When alpha-bismuth monobromide (C2/m, monoclinic) is calculated with DFT-HSE06, the theoretical smallest direct band-gap energy E_g,dir is 1.07 eV. In the lab, it shows a band gap of 0.26 eV (4.2 K, scanning tunnelling spectroscopy away from step edges).
We ran DFT-HSE06 on NaBaP (P63/mmc, hexagonal) and found that its theoretical smallest direct band-gap energy E_g,dir is 1.51 eV.
When Mn7O4F6 (I-4m2, tetragonal) is calculated with r2SCAN+U, the theoretical smallest direct band-gap energy E_g,dir is 1.41 eV.
When PdZr2S4 (Pm, monoclinic) (no spin) is calculated with r2SCAN+rVV10, the theoretical smallest direct band-gap energy E_g,dir is 0.92 eV.
When Na2LiAsS4 (I-42m, tetragonal) is calculated with DFT-HSE06, the theoretical smallest direct band-gap energy E_g,dir is 3.00 eV and the ρ_calc is 2.33 g/cm3.
When wurtzite lithium bromide is calculated with DFT-HSE06, the theoretical smallest direct band-gap energy E_g,dir is 6.16 eV. In experiments on LiBr (Fm-3m), the band gap is 7.6 eV.
When RbCoO2 (Ima2, orthorhombic) is calculated with r2SCAN+rVV10, the theoretical smallest direct band-gap energy E_g,dir is 0.32 eV.
We ran DFT-HSE06 on CsBaTa2S6 (C2, monoclinic) and found that its theoretical smallest direct band-gap energy E_g,dir is 0.98 eV.
When Na2CdO2 (P212121) is calculated with DFT-r2SCAN, the theoretical smallest direct band-gap energy E_g,dir is 1.31 eV.
We ran DFT-HSE06 on LaThTe2Cl3 (Cmcm, orthorhombic) and found that its theoretical smallest direct band-gap energy E_g,dir is 0.09 eV.
When Cs2MoCl4 (P4/mmm, tetragonal) is calculated with HSEsol, the theoretical smallest direct band-gap energy E_g,dir is 3.14 eV, the ρ_calc is 3.30 g/cm3 and the energy relative to competing phases is 52 meV/atom.
When Dy2B4O9 (P-1) is calculated with DFT-HSE06 (remark: 4f levels left out), the theoretical smallest direct band-gap energy E_g,dir is 7.57 eV.
We ran DFT-HSE06 on PdTcBr6 (R3, rhombohedral) and found that its theoretical smallest direct band-gap energy E_g,dir is 1.77 eV.
When InAlP2 (Pna21, orthorhombic) is calculated with DFT-HSE06, the theoretical smallest direct band-gap energy E_g,dir is 2.53 eV. Experiment gives In0.5Al0.5P (zincblende random alloy, F-43m) a smallest direct gap of 2.6 eV (film, low-temperature optical absorption).
We ran DFT-HSE06 on Li2Al2SeSCl4 (P1, triclinic) and found that its theoretical smallest direct band-gap energy E_g,dir is 5.28 eV.
When gallium vanadate (I-4, tetragonal) is calculated with DFT-HSE06, the theoretical smallest direct band-gap energy E_g,dir is 5.28 eV.
When LiCuMgS2 (P-3m1) is calculated with r2SCANh, the theoretical smallest direct band-gap energy E_g,dir is 2.76 eV, the ρ_calc is 3.40 g/cm3 and the energy relative to competing phases is 27 meV/atom.
When sodium orthotantalate (C2/c, monoclinic) is calculated with DFT-HSE06, the theoretical smallest direct band-gap energy E_g,dir is 6.26 eV.
When KSn2IrS6 (P-31m, trigonal) is calculated with DFT-HSE06, the theoretical smallest direct band-gap energy E_g,dir is 2.85 eV.
We ran DFT-HSE06 on TmOBr (P4/nmm) (remark: 4f levels left out) and found that its theoretical smallest direct band-gap energy E_g,dir is 5.72 eV.
When Tl2Ti2BrCl5 (C2) is calculated with r2SCAN+U+rVV10, the theoretical smallest direct band-gap energy E_g,dir is 1.99 eV.
When KNiPdF5 (Amm2) is calculated with r2SCAN+U, the theoretical smallest direct band-gap energy E_g,dir is 1.59 eV.
When CsCr5Se8 (C2/m, monoclinic) is calculated with DFT-r2SCAN, the theoretical smallest direct band-gap energy E_g,dir is 0.87 eV.
We ran r2SCANh on Cu2(PO4)F (Fddd, orthorhombic) and found that its theoretical smallest direct band-gap energy E_g,dir is 2.72 eV and its ρ_calc is 4.50 g/cm3.